Simulation summary

PBE+D3(BJ) predicts that VHfTaS6 (P3m1) (under uniaxial strain of -2% in the [1-100] direction) has a volume of 19 Å³ per atom. optB88-vdW gives ordered Ge0.25Sn0.75 (P2/m) a volume of 33 Å³ per atom. LDA gives InAlSe3 (R-3c) a volume of 22 Å³ per atom. SevenNet-l3i5 (machine-learned potential) predicts that ordered Hf0.5Zr0.5NbO4 (Pmm2) has a volume of 11 Å³ per atom. PBEsol gives Ta2TiCN2 (Pm) a volume of 11 Å³ per atom. CHGNet 0.3.0 (machine-learned potential) predicts that FeAl (iron monoaluminide) (Pm-3m) (biaxially strained by -1.2% in the (001) plane) has a volume of 12 Å³ per atom. As measured, unstrained FeAl (Pm-3m) has a volume of 12.32 Å³/atom (diffraction). MACE-MPA-0 (machine-learned potential) gives CoNiAl2 (P2/m) (biaxially strained by +1.5% in the (010) plane) a volume of 13 Å³ per atom. LDA gives Ba2ScNbO6 (P4/mmm) a volume of 14 Å³ per atom. PBE predicts that ordered Ba0.5Sr0.5ZrS3 (P-6m2) (at 4 GPa) has a volume of 23 Å³ per atom. BKS (force field) predicts that stishovite (silica) (P4_2/mnm) has a volume of 8 Å³ per atom. Measurements on it find a volume of 7.75 Å³/atom (diffraction). PBEsol predicts that CrFeAl2Ge2 (P-4m2) (+1% biaxial strain in the (100) plane) has a volume of 15 Å³ per atom. CHGNet 0.3.0 (machine-learned potential) gives zinc-blende GaAs (F-43m) (+2% biaxial strain in the (110) plane) a volume of 24 Å³ per atom. Experiment gives unstrained GaAs (F-43m) a volume of 22.59 Å³/atom (diffraction). rigid-ion Morse (force field) gives ordered Mg0.25Zn0.75O (Cc) (biaxially strained by -2% in the (001) plane) a volume of 12 Å³ per atom. PBE+D4 predicts that InGaAl3P5 (Imm2) (-2.4% biaxial strain in the (010) plane) has a volume of 21 Å³ per atom. PBE+U predicts that Gd5Ru3Al2 (I213) has a volume of 23 Å³ per atom. PBE predicts that ZrV2H4 (I4_1/a) has a volume of 8 Å³ per atom. PW91 predicts that CdMgAuSn (F-43m) has a volume of 22 Å³ per atom. GFN1-xTB (tight binding) predicts that WZrS3Se (P3m1) (at 2 GPa) (remark: doubtful: it relaxed to a cell whose proportions differ from the given one's by over 8%) has a volume of 19 Å³ per atom. MACE-MPA-0 (machine-learned potential) gives ScAu2 (P6/mmm) (at 3 GPa) a volume of 19 Å³ per atom. MACE-MPA-0 (machine-learned potential) predicts that ordered Sn0.5Ge0.5O2 (Cc) has a volume of 23 Å³ per atom. PBE predicts that ordered W0.5Mo0.5N (P3m1) (biaxially strained by -2% in the (10-10) plane) has a volume of 12 Å³ per atom. r2SCAN+D3(BJ) gives Sn4S7Te (P3m1) (+3% biaxial strain in the (0001) plane) a volume of 25 Å³ per atom. PET-MAD-S 1.6 (machine-learned potential) gives spinel magnesium gallate (Fd-3m) (at 1.5 GPa) a volume of 10 Å³ per atom. rev-vdW-DF2 predicts that PdAs2S6 (C2/m) has a volume of 20 Å³ per atom.